PET-OMat-S (machine-learned potential) gives C11b PdTi2 a lowest optical phonon at the zone centre (negative if imaginary) of 149.7 cm⁻¹.

HSE06 hybrid DFT gives RhNiCuSi (rhodium nickel copper silicide) (space group No. 216) a lowest optical phonon at the zone centre (negative if imaginary) of 187.5 cm⁻¹.

HSE06+D3(BJ) gives arsenic(III) selenide (As2Se3) (space group No. 12) (-3% axial strain in the [100] direction) a lowest optical phonon at the zone centre (negative if imaginary) of 54.54 cm⁻¹.

PET-OMat-S (machine-learned potential) predicts that CoPt3Al4 (space group R3) (at 3 GPa) has a lowest optical phonon at the zone centre (negative if imaginary) of 95.90 cm⁻¹.

r2SCAN meta-GGA gives BaTiNb2O8 (barium titanium niobium oxide) (space group No. 164) (+3% axial strain in the [11-20] direction) a lowest optical phonon at the zone centre (negative if imaginary) of -28.78 cm⁻¹, a mean electronic relative permittivity of 3.875 and a long-wavelength refractive index (mean over directions) of 1.969.

SevenNet-l3i5 (machine-learned potential) predicts that Hf4CB3 (space group No. 221) has a lowest optical phonon at the zone centre (negative if imaginary) of 95.23 cm⁻¹.

r2SCAN meta-GGA gives Sc4TiVNi6 (space group C2/m) (on the lattice of Sc4TiVPd6) a lowest optical phonon at the zone centre (negative if imaginary) of -83.06 cm⁻¹.

GGA-PBEsol predicts that Zn2BeSTe2 (space group No. 186) has a lowest optical phonon at the zone centre (negative if imaginary) of 29.84 cm⁻¹, a mean lattice thermal conductivity at 300 K of 9.824 W/(m K), a lattice thermal conductivity across the c axis at 300 K of 11.30 W/(m K), a lattice thermal conductivity along the c axis at 300 K of 6.865 W/(m K) and a mean lattice thermal conductivity at 300 K with a single isotope of each element of 10.27 W/(m K).

GGA-PBEsol gives Ti6PdCu intermetallic (space group No. 200) a lowest optical phonon at the zone centre (negative if imaginary) of 143.0 cm⁻¹.

DFT-LDA gives gallium(III) arsenide (GaAs) (space group No. 136) (biaxially strained by +3.6% in the (001) plane, cell otherwise fixed) a lowest optical phonon at the zone centre (negative if imaginary) of 35.55 cm⁻¹.

HSE06 hybrid DFT gives L21 AlCu2Ti (+1.6% isotropic strain within the (001) plane) a lowest optical phonon at the zone centre (negative if imaginary) of 143.4 cm⁻¹.

rev-vdW-DF2 predicts that Cs3AuI2 (cesium gold iodide) (space group No. 139) has a lowest optical phonon at the zone centre (negative if imaginary) of 15.33 cm⁻¹.

As measured, SrTiO3 (Pm-3m) has an electronic permittivity of 5.1 (cubic perovskite, single crystal, ellipsometry) and a refractive index of 2.2907 (at 1400 nm). As measured, SrTiO3 (phase not stated) has a size of the birefringence of 0.001 (single crystal, 99% 18O-substituted, ferroelectric, approximate low-temperature maximum, zero field, rotating analyzer). r2SCAN+D3(BJ)-ATM predicts that cubic strontium titanium oxide (space group No. 221) has a lowest optical phonon at the zone centre (negative if imaginary) of -62.90 cm⁻¹, a mean electronic relative permittivity of 5.630, a long-wavelength refractive index (mean over directions) of 2.373 and a birefringence (extraordinary less ordinary index) of 0.000.

PET-OMAD-S (machine-learned potential) predicts that Na2PbSe2 (sodium lead selenide) (space group No. 164) has a lowest optical phonon at the zone centre (negative if imaginary) of 50.20 cm⁻¹.

r2SCAN meta-GGA predicts that LaHg3Al intermetallic (space group No. 107) (biaxially strained by +1% in the (001) plane, cell otherwise fixed) has a lowest optical phonon at the zone centre (negative if imaginary) of 31.23 cm⁻¹.

r2SCAN meta-GGA predicts that K2PtCl6-type potassium hexahydridosilicate has a lowest optical phonon at the zone centre (negative if imaginary) of 132.2 cm⁻¹.

r2SCAN meta-GGA predicts that SrLiSb (strontium lithium antimonide) (space group No. 187) has a lowest optical phonon at the zone centre (negative if imaginary) of 88.66 cm⁻¹.

SG4 gives La2AsTe (space group No. 166) a lowest optical phonon at the zone centre (negative if imaginary) of 104.4 cm⁻¹.

HSE06 hybrid DFT gives FeRh2In intermetallic (space group No. 123) (-1.5% axial strain in the [100] direction) a lowest optical phonon at the zone centre (negative if imaginary) of 133.3 cm⁻¹.

HSE06 hybrid DFT gives chalcopyrite copper gallium selenide (space group No. 122) (+1.6% strain along [100], no Poisson relaxation) a lowest optical phonon at the zone centre (negative if imaginary) of 64.20 cm⁻¹.

DFT-LDA gives YSc2InN (yttrium scandium indium nitride) (space group No. 123) (+0.75% axial strain in the [110] direction) a lowest optical phonon at the zone centre (negative if imaginary) of 112.6 cm⁻¹.

r2SCAN meta-GGA gives Mg2PtRhCu4 intermetallic (space group No. 139) a lowest optical phonon at the zone centre (negative if imaginary) of 80.53 cm⁻¹.

HSE06 hybrid DFT gives Ba2TlTaO6 (barium thallium tantalum oxide) (space group No. 225) (-1.6% axial strain in the [001] direction) a lowest optical phonon at the zone centre (negative if imaginary) of -97.49 cm⁻¹.

r2SCAN meta-GGA gives Al4In2AsSb5 (space group No. 156) a lowest optical phonon at the zone centre (negative if imaginary) of 27.19 cm⁻¹.